Computed values

## rock-salt MgS, under 5 GPa pressure
DFT (PBE) results
remark: without LO-TO splitting
top optical phonon: 268 cm-1
experiment: MgS (Fm-3m) at ambient pressure: highest zone-centre phonon 240 cm⁻¹ (infrared spectroscopy)

## trigonal Hg₄SSe₃ (space group P3m1)
Stillinger-Weber (force field) results
remark: without LO-TO splitting
top optical phonon: 335 cm-1